Q: What does PET-OMat-S (machine-learned potential) give for Cs2TiCl3Br3(11-20) surface in R3m, No. 160 (d_slab = 11.1 Å)?
A: The E_surf is 0.06 J m-2.

Q: What does GGA-PBEsol give for YMnAl(100) surface in P4/nmm, No. 129 (d_slab = 8.4 Å)?
A: The net magnetization is 0.81 μB/atom.

Q: What does GGA-PBE give for the (110) surface of Li2ClBr in P4/mmm (16.0 Å film)?
A: The E_surf is 0.08 J m-2.

Experimentally, PdSe2 (puckered pentagonal layered, Pbca) has a work function of 4.88 eV (film, 20 layers, Kelvin probe force microscopy).
Task: estimate the GGA-PBEsol result for pyrite-type PdSe2(100) surface (d_slab = 9.3 Å).
Answer: workfunction 4.82 eV